Calculated properties

When the hcp Ag(0001) surface in P6$_{3}$/mmc (11.8 Å thick film) is calculated with r2SCAN, the DOS within ~0.2 eV of E$_{F}$ is 0.273 states/eV per atom.
When a neutral vacant oxygen site (VO) (next to 6 Mg) in Mg$_{6}$CdFeO$_{8}$ in P4/mmm (32-atom cell, chemical potentials of the pure elements) is calculated with PBE, the defect formation enthalpy ΔH$_{f}$ is 6.45 eV.
We ran SevenNet-l3i5 (machine-learned potential) on ilmenite-type MgGeO$_{3}$ in R$\bar{3}$ and found that its E$_{f}$ is -2.12 eV atom⁻¹. When MgGeO3 (phase not stated) is measured, the formation enthalpy is -1208.3 kJ/mol (298 K).
When the D022 VNi$_{3}$(100) surface (3.5 Å thick film) is calculated with PBEsol, the E$_{vac}$ − E$_{F}$ is 4.93 eV.
We ran PBEsol on ZrWC$_{2}$ in P$\bar{6}$m2 and found that its E$_{f}$ is -0.15 eV atom⁻¹.
We ran PBEsol on ordered Hg$_{0.5}$Mg$_{0.5}$Te in R3m and found that its atomic volume is 33.9 Å^3/atom.
When substitutional niobium on the tantalum site (NbTa) (site 1 of 2) in LaYTa$_{2}$O$_{8}$ in P2 (site fraction 1/4) is calculated with PBEsol, the substitution energy is 0.44 eV.
When ScGaO$_{3}$ in R32 is calculated with TPSS, the atomic volume is 10.9 Å^3/atom.
When substitutional carbon on the nitrogen site (CN) (next to 1 Hf, 3 Ti and 2 Zr) in HfZrTi$_{4}$N$_{6}$ in C2/m (dopant: C, 8.33%) is calculated with r2SCAN, the DOS within ~0.4 eV of E$_{F}$ is 0.366 states/eV per atom.
When the Co$_{3}$Si(0001) surface in P6$_{3}$/mmc (5.9 Å thick film) is calculated with PBEsol, the DOS within ~0.2 eV of E$_{F}$ is 1.817 states/eV per atom.
We ran PBE on the MnFePtCo(110) surface in P4mm (8.2 Å thick film) and found that its surface formation energy is 1.86 J/m2.
When a nanosheet of BiSbTe$_{3}$ is calculated with PBE, the E$_{vac}$ − E$_{VBM}$ is 5.23 eV.
When GaAlAsSb in Pmm2 is calculated with PBE, the calculated band gap is 0.16 eV.
When AlIn2F9 in P-3m1 is calculated with HSE06@PBE, the calculated band gap is 6.89 eV.
When zinc-blende InSb in F-43m is calculated with LDA, the atomic volume is 33.5 Å^3/atom. As measured, it has a volume of 33.98 Å³/atom (diffraction).
We ran EAM (force field) on the MgZr(11$\bar{2}$0) surface in R$\bar{3}$m (9.1 Å thick film) and found that its surface formation energy is 1.42 J/m2.
When substitutional gallium on the nickel site (GaNi) in hexagonal NiTe (+0.5% biaxial strain in the (0001) plane, 1/16 doping) is calculated with PBEsol, the lattice constant a is 3.993 Å, the unit-cell parameter c is 5.210 Å, the mean distance between the dopant and its 8 nearest neighbours is 2.712 Å and the relative change in mean atomic volume is 0.955 %.
When a neutral Sb vacancy in InGa2As2Sb in P3m1 (24-atom cell) is calculated with LDA, the DOS within ~0.4 eV of E$_{F}$ is 0.116 states/eV per atom.
When the (110) surface of TiNbSi4 in F222 (4.1 Å film) is calculated with PBE, the E$_{vac}$ − E$_{F}$ is 4.11 eV.
When Si$_{2}$CGe in P3m1 is calculated with PBE, the lattice constant a is 3.492 Å, the unit-cell parameter c is 11.85 Å, the density is 3.740 g/cm³, the average distance from each atom to its closest neighbor is 2.074 Å and the shortest nearest-neighbor distance is 1.907 Å.
When a nanosheet of PbZnSe$_{2}$ in R3m (2 layers thick) is calculated with MS2, the CBM depth below vacuum is 4.63 eV.
When MnCoS2 in R-3m is calculated with PBEsol, the net magnetic moment μ is 1.11 μB per atom.
We ran LDA on the CaC$_{2}$-II(010) surface (8.2 Å thick film) and found that its calculated E$_{g}$ (direct) is 2.015 eV.
We ran PBE on the (100) surface of CaGa in Cmcm (3.9 Å film) and found that its E$_{vac}$ − E$_{F}$ is 2.33 eV.